r2SCAN+D3(BJ)-ATM predicts that the (010) face of WVTaSi6 [No. 42] (slab thickness = 4.0 Å) (remark: doubtful: it includes the strain energy of another functional's geometry) has a surface energy of 2.5 J/m². DFT (r2SCAN) predicts that Au4Ni5 [No. 139] (remark: doubtful: it includes the strain energy of another functional's geometry) has a formation energy of 0.1 eV per atom. hybrid DFT (HSE06) gives Au substituting for Ni in Co5NiS8 [F-43m] (1 in 4) (remark: doubtful: the cells may be in different spin or electronic states, so their differences needn't come from the stated change) a density of states within about 0.4 eV of the Fermi level of 0.339 states/eV per atom. DFT (PBEsol) predicts that Ga4Zr8BC3 [No. 166] has a transverse speed of sound in a polycrystal of 3.165 km/s and an elastic Debye temperature of 410.7 K. hybrid DFT (HSE06) gives the (010) face of CdSiN2 [No. 33] (slab thickness = 10.0 Å) an electron affinity of 3.6 eV. r2SCAN+D3(BJ) gives Y3PSbAs [No. 12] (remark: doubtful: it includes the strain energy of another functional's geometry) an energy of mixing from Y3PSb2 and Y3PAs2 in the P-3m1 structure of 24.43 meV/atom. DFT (r2SCAN) predicts that ZnLa2Mg [No. 225] has a lattice constant a of 7.716 Å, a density of 5.314 g/cm³, a mean distance to the nearest neighbour of 3.341 Å and a shortest distance between two atoms of 3.341 Å. MACE-MPA-0 (machine-learned potential) gives the (100) face of rutile IrO2 (slab thickness = 11.2 Å) a surface energy of 1.8 J/m². DFT (PBEsol) predicts that Co5Si [No. 123] has a theoretical band gap of 0.0 eV. BLYP+SOC gives the (010) face of ZnNiRh4 [No. 12] (slab thickness = 3.9 Å) a work function of 4.2 eV. DFT (PBEsol) gives the (010) surface of Mg2Rh [Cmcm] (13.6 Å film) a surface energy of 1.3 J/m². PET-MAD-S 1.6 (machine-learned potential) gives the neutral fluorine vacancy in cubic CuKF3 (40-site supercell, all Δμ = 0 relative to the elemental phases) a formation energy of 3.2 eV. DFT (r2SCAN) gives Ba2CdPoO6 [Fm-3m] a lattice constant a of 8.540 Å. mBEEF predicts that neutral magnesium on the platinum site in PtMgAs [No. 216] (48-site supercell, all Δμ = 0 relative to the elemental phases) (remark: doubtful: it includes the strain energy of another functional's geometry) has a formation energy of 1.4 eV. r2SCAN+rVV10 predicts that a cadmium substitutional on hafnium (10-fold site) in Hf3Te2 [No. 139] (1/15 substitution) has a lattice constant a of 3.679 Å, a lattice constant c of 18.24 Å, a mean distance from the doped site to its 10 nearest neighbours of 3.082 Å and a change in volume per atom of -0.484 %. PBEsol+U gives the (100) surface of NaCoF3 [Pnma] (5.6 Å film) (remark: not the ground state) a largest spin moment on one atom of 2.731 μB. MACE-MPA-0 (machine-learned potential) predicts that the neutral cobalt vacancy in Sn2AgAuCo [No. 156] (30-site supercell, all Δμ = 0 relative to the elemental phases) has a formation energy of -0.9 eV. DFT (r2SCAN) gives a tin substitutional on tantalum in MoNb4Ta2C7 [No. 166] (25% Sn doping) a density of states within about 0.4 eV of the Fermi level of 0.338 states/eV per atom. DFT (r2SCAN) predicts that Sc8Se5S [No. 71] has a formation energy of -1.6 eV per atom. hybrid DFT (HSE06) gives Ga2MgGeN4 [No. 25] a theoretical band gap of 2.4 eV. DFT (r2SCAN) gives the (110) face of Bi2MgBa2 [No. 36] (slab thickness = 9.6 Å) a theoretical smallest direct gap of 0.852 eV. DFT (r2SCAN) gives neutral hafnium on the titanium site (site 2 of 2) in Ti2HfN3 [No. 2] (calculated in a cell of 24 atoms) a density of states within about 0.4 eV of the Fermi level of 0.396 states/eV per atom. hybrid DFT (HSE06) gives high-pressure UO3 a volume of 14 Å³ per atom. In the lab, UO3 (Pm-3m) shows a volume of 17.82 Å³/atom (diffraction). DFT (r2SCAN) predicts that a neutral Mo-on-Ti antisite in TiMoSe4 [Cm] (36-atom cell) has a density of states within about 0.4 eV of the Fermi level of 0.494 states/eV per atom. OFR2 gives Rh substituting for Ru in TaRuNi4 [F-43m] (1 in 4) (remark: doubtful: it includes the strain energy of another functional's geometry) a substitution energy of -0.6 eV. PET-MAD-S 1.6 (machine-learned potential) predicts that the (100) face of IrYSi3 [No. 107] (slab thickness = 4.2 Å) has a surface energy of 1.4 J/m². DFT (r2SCAN) gives PtRaBr2Cl4 [No. 5] a volume of 29 Å³ per atom. r2SCAN+SOC predicts that the (001) surface of Zr6Zn5In [Immm] (6.5 Å film) has a work function of 3.9 eV. HSE03 predicts that a platinum substitutional on palladium (next to 8 Ag and 4 Pd) in Ag5Pd4 [No. 12] (1/16 substitution) has a density of states within about 0.4 eV of the Fermi level of 0.266 states/eV per atom. DFT (LDA) predicts that an aluminum substitutional on gallium (next to 1 As and 3 Sb) in Ga2In5AsSb6 [No. 8] (1/6 substitution) (remark: doubtful: it includes the strain energy of another functional's geometry) has a substitution energy of -0.1 eV. DFT (LDA) predicts that the neutral nitrogen vacancy (site 6 of 8) in ZnN6 [No. 5] (calculated in a cell of 42 atoms) has a net spin moment of the cell of 1 μB and a largest spin moment on one atom of 0.415 μB. HISS predicts that an indium substitutional on ruthenium in AgNiRu2 [No. 65] (1/18 substitution) (remark: doubtful: the cells may differ in a second way, such as a distortion that only some of them made, so their differences needn't come from the stated change) has a density of states within about 0.4 eV of the Fermi level of 0.554 states/eV per atom.